First-principles data

crystal; space group; system; functional; remark; result; measured
Rb2MgMnF6; Fm-3m; Ca substituting for Mg, 1 in 4; hybrid DFT (HSE06); -; substitution energy -0.74 eV; -
Cs3Li3As2; R-3m; neutral Cs vacancy (18-fold site), 32-atom cell; vdW-DF-cx; doubtful; "net spin moment of the cell 0.082 μB; largest spin moment on one atom 0.009 μB"; -
FeNi4Al3; Cmmm, no. 65; -; DFT (PBEsol); "not the ground state; doubtful: the cell and its end members may not have kept one structure"; energy of mixing from Fe5Al3 and Ni5Al3 in the Cmmm structure 27.67 meV/atom; -
MgRuIrGe; F-43m; (110) surface, 4.3 Å film; DFT (LDA); -; work function 4.19 eV; -
BaMg2Ag4Zn; R-3m, no. 166; neutral missing Ag atom (4-fold site), 32-atom cell, from the pure elements; PET-OMAD-S (machine-learned potential); -; formation energy 0.30 eV; -
MnP-type FeAs; -; (001) face, 8.9 Å film; DFT (PBEsol); "not the ground state; doubtful"; surface energy 1.83 J/m²; -
CaLa4Au5; P4/mmm; (101) surface, 10.8 Å film; mTASK; -; density of states within about 0.2 eV of the Fermi level 0.587 states/eV per atom; -
CsAgAu2Se2; C2/m, no. 12; neutral Au-on-Cs antisite, 36-atom cell, from the pure elements; DFT (r2SCAN); -; formation energy 3.98 eV; -
HfNbRh6; P-6m2, no. 187; Ru-on-Rh substitution (site 2 of 2), 1 in 18; DFT (LDA); doubtful: it includes the strain energy of another functional's geometry; substitution energy 0.72 eV; -
CuAlBr4; P-42c, no. 112; Sn-on-Al substitution, 1 in 4; DFT (r2SCAN); -; "lattice constant c 10.65 Å; mean distance from the doped site to its 4 nearest neighbours 2.690 Å; change in volume per atom 3.351 %"; -
Ta2WN3; P-6m2, no. 187; (11-20) face, 7.3 Å film; DFT (r2SCAN); -; density of states within about 0.2 eV of the Fermi level 0.394 states/eV per atom; -
MgHg2STe2; Cm, no. 8; Se-on-Te substitution (next to 3 Hg and 1 Mg), 1 in 12; SG4; -; computed gap between filled and empty levels 0.065 eV; -
half-Heusler TbPtSb; -; (110) face, 4.6 Å film; DFT (PBEsol); -; magnetic moment 1.98 μB per atom; -
BeH2; I-42d, no. 122; (110) face, 13.9 Å film; mTASK; -; computed smallest direct gap 8.273 eV; -
Sr2Te3Se; P1, no. 1; -; HSEsol; doubtful: it includes the strain energy of another functional's geometry; energy of mixing from SrSe2 and SrTe2 in the C2/c structure 32.70 meV/atom; -
Ba2AuN; R-3m, no. 166; (11-20) face, 10.0 Å film; hybrid DFT (HSE06); -; surface energy 0.43 J/m²; -
HfSe3; P21/m, no. 11; -; rev-vdW-DF2; doubtful; density of states within about 0.4 eV of the Fermi level 0.160 states/eV per atom; -
GeC; P3m1, no. 156; B-on-C substitution (site 4 of 5), 1 in 15; TPSS; doubtful: it includes the strain energy of another functional's geometry; substitution energy 0.75 eV; -
Sc2SiSe; Cmcm, no. 63; (110) face, 7.6 Å film; DFT (r2SCAN); -; work function 2.68 eV; -
Co2Pt; C2/m; (100) surface, 7.7 Å film; DFT (PBEsol); -; magnetic moment 1.39 μB per atom; -
Mo3B2; P4/mbm, no. 127; Gd-on-Mo substitution (12-fold site), 1 in 18; PBEsol+SOC; -; "density of states within about 0.4 eV of the Fermi level 0.547 states/eV per atom; net spin moment of the cell 6.908 μB; largest spin moment on one atom 6.712 μB; largest orbital moment on one atom, in size 0.013 μB"; -
PdAs2O6; P-31m, no. 162; (11-20) face, 9.8 Å film; DFT (PBEsol); doubtful: the cells may differ in a second way, such as a distortion that only some of them made, so their differences needn't come from the stated change; surface energy 0.94 J/m²; -
D019 WIr3; -; -; PET-OMat-S (machine-learned potential); -; volume 14.7 Å³ per atom; volume = 14.35 Å³/atom (diffraction)
CuHg2GaSe4; I-42m; Cd substituting for Hg, 1 in 8; DFT (r2SCAN); -; substitution energy -0.98 eV; -
Rb4PtAs2; R-3m; (11-20) surface, 8.7 Å film; hybrid DFT (HSE06); doubtful: it includes the strain energy of another functional's geometry; surface energy 0.25 J/m²; -
WMoS4; Pc, no. 7; isolated sheet, 2 layers; r2SCAN+D3(BJ); doubtful; ionization energy 5.52 eV; -
LaSc2NO2; P-3m1, no. 164; (11-20) face, 9.7 Å film; hybrid DFT (HSE06); -; density of states within about 0.2 eV of the Fermi level 0.227 states/eV per atom; -
TiSnS4; P21/c, no. 14; (001) face, 6.1 Å film; HISS; doubtful: the cells may differ in a second way, such as a distortion that only some of them made, so their differences needn't come from the stated change; computed smallest direct gap 2.163 eV; -
Au3In5Sn; -; (010)-oriented slab, about 14 Å thick ({110} on the underlying cubic axes); BEEF-vdW; -; density of states within about 0.2 eV of the Fermi level 0.396 states/eV per atom; -
YScIn2N4; P2/m; neutral Y-on-Sc antisite, 32-atom cell, from the pure elements; DFT (r2SCAN); -; formation energy 0.19 eV; -
Hf3Zr2Se10; -; isolated sheet; hybrid DFT (HSE06); -; "computed widest gap near the Fermi level 1.311 eV; computed gap between filled and empty levels 1.311 eV"; -
Fe2Pt3Ni; P4/mmm; (110) surface, 5.7 Å film; HSEsol; doubtful: the run may have ended in a false, metastable or unconverged electronic or spin state; magnetic moment 1.51 μB per atom; -